In the lab, unstrained MnBiO3 (monoclinic distorted perovskite, C2/c) shows a band gap of 0.9 eV (powder, soft X-ray emission and absorption). When MnBiO₃ (R3c) (on the lattice of BiNiO3) is calculated with GGA-PBEsol, the calculated bandgap is 0.0 eV.

When ReHfSe₄ (P2/m) (at 4 GPa) is calculated with LDA, the calculated bandgap is 0.0 eV.

We ran HSEsol on a sheet of GaNaSSe and found that its calculated bandgap is 0.0 eV.

Experiment gives unstrained GaSb (sphalerite, F-43m) a band gap of 0.7 eV. When GaSb (+3% uniaxial strain along [111], other dimensions held) is calculated with rev-vdW-DF2, the calculated bandgap is 0.0 eV.